Calculated properties

compound & symmetry & observed & functional & average volume per atom [Å^3/atom] \\
\hline
BAl$_{4}$As$_{4}$Sb & I$\bar{4}$m2, no. 119 & - & DFT (PBEsol) & 22.1 \\
BaTiO$_{3}$ & Amm2, no. 38 & volume 12.87 Å³/atom (diffraction) & MACE-MPA-0 (machine-learned potential) & 13.5 \\